Computed values

r2SCAN predicts that As3Sb2Th2U (P4/nmm) has a V/N of 26.7 A^3/atom.

r2SCAN predicts that Cs2P4SiZn3 (C222) has a formation energy from the elements of -0.49 eV/atom.

r2SCAN predicts that CsFO5Ru2 (I41md) has a calculated VBM–CBM gap of 0.32 eV.

r2SCAN gives Fe2NbNiO6 (R3) a total magnetic moment per atom of 0.70 μB per atom.

r2SCAN+U gives thortveitite-type chromium(II) diphosphate a calculated VBM–CBM gap of 2.25 eV.

Measurements on K2NaAlF6 (Fm-3m) find a volume of 13.36 Å³/atom (diffraction). r2SCAN0 predicts that elpasolite dipotassium sodium hexafluoroaluminate has a V/N of 13.0 A^3/atom.

r2SCAN+U+rVV10 predicts that Li13Cr5O18 (Fddd) (remark: the magnetic order is undecided) has a total magnetic moment per atom of 0.14 μB per atom.

r2SCAN gives C3ReTh2 (Immm) a V/N of 16.1 A^3/atom.

r2SCAN+U predicts that CrLi2O4V (P2/m) has a calculated density of 4.25 g/cm3 and a formation energy ΔE_cp relative to the most competing phases of 3 meV atom⁻¹.

r2SCAN predicts that Al4Ga2O9 (C2/m) has a V/N of 9.7 A^3/atom.

r2SCAN predicts that rubidium aluminum molybdate (P-3m1) has a calculated density of 3.58 g/cm3, a formation energy ΔE_cp relative to the most competing phases of -19 meV atom⁻¹ and an energy of cohesion of 5.64 eV/atom.

r2SCAN gives 6H-Ba3FeO9Ru2 a V/N of 13.4 A^3/atom.